KCd2InTe2Se2 (Fmm2) was studied in r2SCANh, where its volume equals 33.8 Å³ per atom.
Ta4NbWC3 (P3m1) was studied in HISS, where its volume equals 13.4 Å³ per atom.
Within PBEsol, ZrMo2C (Cmmm) is found to have a volume of 14.6 Å³ per atom.
Pb4CdSe5 (I4/m) was studied in BLYP, where its volume equals 31.0 Å³ per atom.
Ca2H2O2ClBr (P3m1) was studied in PBEsol, where its volume equals 16.1 Å³ per atom.
Within HSE06, In4GaAs5 (I-4) is found to have a volume of 27.2 Å³ per atom.
LuBiO2 (R-3m) was studied in SevenNet-0 (machine-learned potential), where its volume equals 18.0 Å³ per atom.
Ag2ZnI4 (I-4) was studied in SevenNet-0 (machine-learned potential), where its volume equals 37.5 Å³ per atom.
W2ReS5Te (Cm) was studied in rVV10, where its volume equals 20.1 Å³ per atom.
Y2IrSi (Amm2) was studied in WC, where its volume equals 21.3 Å³ per atom.
Within MACE-MPA-0 (machine-learned potential), Cd5ZnS3Se3 (R3) is found to have a volume of 27.0 Å³ per atom.
Within LDA, InGaB2N4 (Amm2) is found to have a volume of 9.0 Å³ per atom.
RaGa2H6 (R3m) was studied in r2SCAN, where its volume equals 17.7 Å³ per atom.
Measurements on CsCl (Pm-3m) find a volume of 34.84 Å³/atom (diffraction). CsCl (P63/mmc) was studied in r2SCAN, where its volume equals 42.8 Å³ per atom.
CuSnBi (P63mc) (under 2 GPa) was studied in PBEsol, where its volume equals 23.2 Å³ per atom.
Within r2SCAN, La3As2O (Immm) is found to have a volume of 25.4 Å³ per atom.